* Pb4Sn2Se5Te (space group P3m1): AK13 calculated widest DOS gap near the Fermi level EF 1.107 eV, calculated HOMO-LUMO energy gap ΔEHL 1.107 eV
* ordered Hf₀.₂₅Zr₀.₇₅SSe (space group P3): DFT-PBEsol calculated widest DOS gap near the Fermi level EF 0.513 eV, calculated HOMO-LUMO energy gap ΔEHL 0.513 eV
* ScInS₃, neutral vacant S site (next to 1 In and 2 Sc) in a sheet, supercell of 20 atoms: HSE12 calculated widest DOS gap near the Fermi level EF 2.778 eV, calculated HOMO-LUMO energy gap ΔEHL 2.778 eV
* SrHfP₂O₈ (space group C2/m), As incorporated on the P sublattice, 1 out of 6: MS1 calculated widest DOS gap near the Fermi level EF 5.134 eV, calculated HOMO-LUMO energy gap ΔEHL 5.134 eV
* TaCoGe (space group F-43m): HISS calculated widest DOS gap near the Fermi level EF 1.931 eV, calculated HOMO-LUMO energy gap ΔEHL 1.931 eV
* GaAl4As2Sb3 (space group P1): DFT (LDA) calculated widest DOS gap near the Fermi level EF 0.794 eV, calculated HOMO-LUMO energy gap ΔEHL 0.794 eV
* ordered Sc₀.₈Ga₀.₂N (space group I4/mmm), In incorporated on the Sc sublattice (site 2 of 2), 1 out of 20: r2SCAN+rVV10 calculated widest DOS gap near the Fermi level EF 0.750 eV, calculated HOMO-LUMO energy gap ΔEHL 0.750 eV
* NiAs-type magnesium telluride (space group P6₃/mmc), Be incorporated on the Mg sublattice, with 25% beryllium: MS-PBEl calculated widest DOS gap near the Fermi level EF 1.372 eV, calculated HOMO-LUMO energy gap ΔEHL 1.372 eV [measured: undoped MgTe (F-43m): band gap 3.6 eV]
* β-PbO2 (space group P42/mnm), Sr substituting for Pb, 1 in 8: HISS calculated widest DOS gap near the Fermi level EF 0.483 eV, calculated HOMO-LUMO energy gap ΔEHL 0.000 eV, net spin magnetization integrated over the cell 2 Bohr magnetons, maximum local spin moment 0.553 Bohr magnetons [measured: undoped PbO2 (β, P42/mnm): optical gap 1.7 eV]
* Cs₂RbFeF₆ (space group Fm3̄m): HISS calculated widest DOS gap near the Fermi level EF 6.445 eV, calculated HOMO-LUMO energy gap ΔEHL 6.445 eV, maximum local spin moment 4.321 Bohr magnetons
* CsNa₂F₃ (space group Immm), S incorporated on the F sublattice (6-fold site), 1 out of 15: r2SCANh (remark: doubtful: it relaxed to a cell whose proportions differ from the given one's by over 8%) calculated widest DOS gap near the Fermi level EF 3.550 eV, calculated HOMO-LUMO energy gap ΔEHL 1.823 eV, net spin magnetization integrated over the cell 1 Bohr magnetons, maximum local spin moment 0.738 Bohr magnetons
* GeSi₁₁ (space group R3): DFT-HSE06 calculated widest DOS gap near the Fermi level EF 0.947 eV, calculated HOMO-LUMO energy gap ΔEHL 0.947 eV
* BaAl4S7 (space group Pmn21): DD-RSH-CAM calculated widest DOS gap near the Fermi level EF 4.963 eV, calculated HOMO-LUMO energy gap ΔEHL 4.963 eV
* stannite Cu2CdSiTe4 (space group I-42m), Ga substituting for Cd, 1 in 4: DFT-HSE06 calculated widest DOS gap near the Fermi level EF 0.222 eV, calculated HOMO-LUMO energy gap ΔEHL 0.000 eV
* ordered SnS₀.₅Se₁.₅ (space group Pmn2₁), neutral vacant S site, supercell of 24 atoms: HSE06+D3(BJ) calculated widest DOS gap near the Fermi level EF 0.642 eV, calculated HOMO-LUMO energy gap ΔEHL 0.642 eV
* La₂NiZnO₆ (space group C2/m), neutral interstitial H, supercell of 40 atoms: DD-r2SCANH (remark: doubtful) calculated widest DOS gap near the Fermi level EF 1.217 eV